[HSE06+D3] ordered Mg0.75Cd0.25Te [P-43m, no. 215]: calculated Eg^dir = 2.90 eV, calculated band gap with SOC = 2.61 eV, calculated density = 4.46 g/cm³, formation energy ΔEcp relative to the most competing phases = 53 meV/atom [observed: Mg0.75Cd0.25Te (alloy, F-43m): band gap = 2.8 eV (film)]
[r²SCANh] Mo6Mg2GdLiO16 [P3m1, no. 156]: calculated Eg^dir = 2.44 eV, calculated density = 5.81 g/cm³, formation energy ΔEcp relative to the most competing phases = 5 meV/atom
[HSE06 hybrid DFT] KGaSiSe4 [I222]: calculated Eg^dir = 2.93 eV
[HSE06 hybrid DFT] CsRbGdLuO4 [Pmma]: calculated Eg^dir = 4.27 eV, calculated band gap with SOC = 4.19 eV
[HSE06 hybrid DFT] lanthanum yttrium aluminum oxide La3Y2Al3O12 [Ia-3d, no. 230]: calculated Eg^dir = 4.99 eV
[HSE06 hybrid DFT] K3AsO3 [P2_13, no. 198]: calculated Eg^dir = 4.90 eV, calculated band gap with SOC = 4.90 eV
[HSE06 hybrid DFT] Ba3B12Se2 [I4/mmm, no. 139]: calculated Eg^dir = 0.76 eV
[HSE06 hybrid DFT] molybdenum telluride MoTe [P6_3/m, no. 176]: calculated Eg^dir = 0.29 eV
[r²SCAN+rVV10] Ag3Si5As6 [I-43m, no. 217]: calculated Eg^dir = 0.50 eV
[HSE06 hybrid DFT] CuSc3SiS7 [P63]: calculated Eg^dir = 2.56 eV
[HSE06 hybrid DFT] In3W4Se11 [P321]: calculated Eg^dir = 1.59 eV, calculated band gap with SOC = 1.44 eV
[HSE06 hybrid DFT] Cu3AgBa4S4F4 [P4/nmm, no. 129]: calculated Eg^dir = 2.14 eV, calculated band gap with SOC = 2.13 eV, calculated density = 5.54 g/cm³, formation energy ΔEcp relative to the most competing phases = 2 meV/atom
[HSE06 hybrid DFT] chalcopyrite AlAgS2 [I-42d, no. 122]: calculated Eg^dir = 3.16 eV, calculated band gap with SOC = 3.13 eV, calculated density = 3.86 g/cm³, formation energy ΔEcp relative to the most competing phases = -93 meV/atom [observed: band gap = 3.13 eV (single crystal, room-temperature gap), band gap = 3.13 eV (chalcopyrite), density = 3.94 g/cm³ (chalcopyrite)]
[HSE06 hybrid DFT] α-HfNI: calculated Eg^dir = 2.60 eV
[HSE06 hybrid DFT] ordered Ge0.1Si0.9 [I-4, no. 82]: calculated Eg^dir = 1.23 eV, calculated band gap with SOC = 1.09 eV, calculated density = 2.65 g/cm³, formation energy ΔEcp relative to the most competing phases = 5 meV/atom
[HSE06 hybrid DFT] orthorhombic-I TiO2: calculated Eg^dir = 3.80 eV [observed: band gap = 3.2 eV (brookite, approximate)]
[HSE06 hybrid DFT] Hg2SiO4 [Fddd, no. 70]: calculated Eg^dir = 2.99 eV, calculated band gap with SOC = 3.00 eV
[HSE06 hybrid DFT] Sn2MgCa2Li2Te6 [R3m, no. 160]: calculated Eg^dir = 1.27 eV
[HSE06 hybrid DFT] SrTe2O7 [P2/c, no. 13]: calculated Eg^dir = 3.53 eV
[HSE06 hybrid DFT] Ge: calculated Eg^dir = 0.77 eV, calculated band gap with SOC = 0.66 eV
[HSE06 hybrid DFT] MgB2C2 [Pnnm]: calculated Eg^dir = 2.62 eV
[HSE06 hybrid DFT] Zn5S3F4 [P-4m2, no. 115]: calculated Eg^dir = 3.81 eV
[HSE06 hybrid DFT] cerium zinc vanadium oxide CeZnV2O8 [C2/m, no. 12]: calculated Eg^dir = 3.60 eV, calculated density = 4.33 g/cm³, formation energy ΔEcp relative to the most competing phases = 38 meV/atom
[HSE06 hybrid DFT] strontium indium vanadium oxide SrInVO5 [C2/c, no. 15]: calculated Eg^dir = 4.10 eV